Calculated properties

formula; space group; system; functional; remark; result; expt.
Li2ClI; R-3m; -2.4% biaxial strain in the (10-10) plane; HSE06@PBE; -; theoretical E_g^dir 4.169 eV; -
YScB2S6; R-3; -; revTPSS; -; directionally averaged hole effective mass (harmonic mean) 0.625 m_e; -
tetragonal RhAl3; P4/mmm, #123; -; GGA-PBE; without LO-TO splitting; highest phonon wavenumber at q = 0 (without LO–TO splitting) 301 cm⁻¹; -
tetragonal ordered GaAs0.2Sb0.8; I-4, #82; -; HSE06@PBE; -; theoretical energy gap 0.8 eV; GaAs0.2Sb0.8 (alloy, F-43m): band gap = 0.68 eV (polycrystal, 300 K, optical)
rhombohedral Sb; R-3m, #166; +2% biaxial strain in the (0001) plane; SevenNet-0 (machine-learned potential); -; "energy relative to the unstrained structure 4.445 meV per atom; average in-plane stress (tensile positive) 1.056 GPa"; -
monoclinic In2O3; C2/m, #12; -; HSE06 hybrid DFT; -; theoretical energy gap 2.5 eV; In2O3 (cubic, Ia-3): band gap = 2.8 eV
HfZrSeS3O2; -; free-standing 2D crystal; GGA-PBEsol; doubtful; ionization energy 5.2 eV; -
tetragonal RuFeSi2; P4/mmm, #123; at 6 GPa; GGA-PBE; -; "unit-cell edge length a 2.846 Å; c-axis lattice parameter 5.663 Å; theoretical density 7.714 g/cm^3; average nearest-neighbour interatomic distance 2.440 Å; average distance from the Si site to its 14 nearest neighbors 2.624 Å"; -
ScPb2TaO6; Amm2; -; TPSS; -; directionally averaged hole effective mass (harmonic mean) 0.578 m_e; -
orthorhombic BaCaHf2O6; Pmm2, #25; -; PW91; doubtful: it includes the strain energy of another functional's geometry; formation energy per atom -3.3 eV per atom; -
tetragonal ScPb2SbO6; P4/mmm, #123; -3% uniaxial strain along [110], other dimensions held; optB88-vdW; -; electron effective mass m* 0.29 m_e; -
Sb5Al2P2As5; R3m; -; GGA-PBEsol; -; electronic density of states near the Fermi level (within about 0.4 eV) 0.285 states/eV per atom; -
trigonal GaAl2PAs2; P3m1, #156; +0.75% biaxial strain in the (0001) plane; CHGNet 0.3.0+D3(BJ) (machine-learned potential); -; atomic volume 22 Å^3/atom; -
Te-I; -; +2.4% biaxial strain in the (0001) plane; PBE+D3(BJ); -; "energy relative to the unstrained structure 4.234 meV per atom; average in-plane stress (tensile positive) 0.862 GPa"; -
BaCdSnH2; P3m1; -; GGA-PBEsol; doubtful: differences from other cells or methods may come from unequal k-meshes, smearings or other settings; lowest optical-branch frequency at the BZ center (negative for an imaginary mode) 85.73 cm⁻¹; -
orthorhombic K4CuCrS4; I222, #23; +2% biaxial strain in the (001) plane; PET-OMat-S (machine-learned potential); -; "energy relative to the unstrained structure 2.900 meV per atom; average in-plane stress (tensile positive) 0.847 GPa"; -
alpha-Sn; Fd-3m; -; GFN1-xTB (tight binding); -; atomic volume 34 Å^3/atom; volume = 34.19 Å³/atom (diffraction)
cubic TiF3; Pm-3m, #221; -; GGA-PBE; -; "electronic density of states near the Fermi level (within about 0.4 eV) 0.506 states/eV per atom; spin polarisation in the vicinity of the Fermi level 96.30 %; highest spin magnetic moment among all atomic sites 0.909 μ_B"; -
Al5InGa2Sb2As6; Pm; -1% uniaxial strain along [010]; GGA-PBE; -; electron effective mass m* 0.07 m_e; -
cubic In4AsN3; P-43m, #215; +1.5% uniaxial strain along [001]; DFT-LDA; -; atomic volume 18 Å^3/atom; -
Ba2TiSnO6; Amm2; -; WC; -; electron effective mass m* 0.41 m_e; -
monoclinic ordered Hf0.5Zr0.5O2; Pc, #7; -; GGA-PBEsol; -; directionally averaged hole effective mass (harmonic mean) 1.811 m_e; -
CaWO4; I41/a; -1% biaxial strain in the (001) plane; MACE-MPA-0 (machine-learned potential); -; atomic volume 14 Å^3/atom; unstrained CaWO4 (I41/a): volume = 13.04 Å³/atom (298 K, diffraction)
SbNbTe4; -; free-standing 2D crystal, +3% uniaxial strain in its plane, at right angles to a shortest lattice vector, other dimensions held; GGA-PBEsol; -; "average nearest-neighbour interatomic distance 2.863 Å; thickness between the outermost atoms 4.701 Å; shortest Sb–neighbor distance in the first coordination shell 2.970 Å; longest Sb bond length in the first coordination shell 3.326 Å"; -
orthorhombic Zr2HfSiO8; Cmmm, #65; -; PBE0; -; theoretical E_g^dir 4.846 eV; -
orthorhombic Cu2AuAg; Pmm2, #25; +0.5% biaxial strain in the (001) plane; GGA-PBEsol; -; "energy relative to the unstrained structure 0.433 meV per atom; average in-plane stress (tensile positive) 1.061 GPa"; -
cubic InP; F-43m, #216; -; HSE06@PBE; -; theoretical energy gap 1.2 eV; band gap = 1.41 eV
hexagonal Er4Fe5Co3; P-6m2, #187; -; GGA-PBE; -; "unit-cell edge length a 5.130 Å; c-axis lattice parameter 8.187 Å"; -
rhombohedral ZrSi2N4; R3m, #160; -; r2SCAN+rVV10; -; electron effective mass m* 0.33 m_e; -
zincblende GaAs; -; +1% biaxial strain in the (001) plane; DFT-LDA; -; "energy relative to the unstrained structure 1.628 meV per atom; average in-plane stress (tensile positive) 1.167 GPa"; -
trirutile-type MgTa2O6; -; +1.6% uniaxial strain along [001]; GGA-PBEsol; -; "energy relative to the unstrained structure 2.760 meV per atom; applied uniaxial stress (σ > 0 for tension) 5.003 GPa"; -
Sc2CoSiN4; P-6m2; -; GGA-PBEsol; doubtful; "electronic density of states near the Fermi level (within about 0.2 eV) 0.751 states/eV per atom; spin polarisation in the vicinity of the Fermi level -12.90 %"; -